r2SCAN predicts that InGa₂AlSb₄ [Pmm2, orthorhombic] has an electron effective mass of 0.04 electron masses.
r2SCAN predicts that RuCu2 [Cmcm] has a calculated band gap of 0.00 eV.
optB88-vdW predicts that PbZn₃S₄ [P4̄3m, cubic] (remark: without LO-TO splitting) has a highest zone-center phonon of 288 cm⁻¹.
PET-OMat-S (machine-learned potential) gives Pb₃ZnSe₄ [P4/mmm, tetragonal] a formation energy of -0.46 eV per atom.
r2SCAN+SOC gives KInS [P21/m] (+1% biaxial strain in the (001) plane) a volume of 30.9 Å³ per atom.
r2SCAN gives Ti₄IrPt₃Ge₄ [P4̄3m, cubic] a density of states within about 0.4 eV of the Fermi level of 0.674 states/eV per atom, a shear modulus (Hill average) of 54.14 GPa, a Young's modulus (Hill average) of 146.8 GPa, a highest zone-centre vibration of the computed cell of 289.4 cm⁻¹, an energy of mixing from TiPtGe and TiIrGe in the F-43m structure of -4.318 meV/atom and a Poisson's ratio (Hill average) of 0.356.
HSE06 predicts that NaAgGa2Te4 [I-4] (-2.25% biaxial strain in the (001) plane, other dimensions held) has a lowest optical phonon at the zone centre (negative if imaginary) of 21.73 cm⁻¹.
HSE06 predicts that Mg₃NSb [Pm3̄m, cubic] has a calculated smallest direct gap of 1.601 eV. As measured, Mg3NSb (Pm-3m) has a smallest direct gap of 1.3 eV (film, 295 K, optical absorption onset).